Task: estimate the derived from a Pourbaix diagram (r2SCAN+U, with tabulated energies of ions and oxides) result for wolframite-type nickel molybdate.
Answer: maximum Pourbaix decomposition energy per Ni atom at pH 0 from 1.23 to 1.8 V 0.85 eV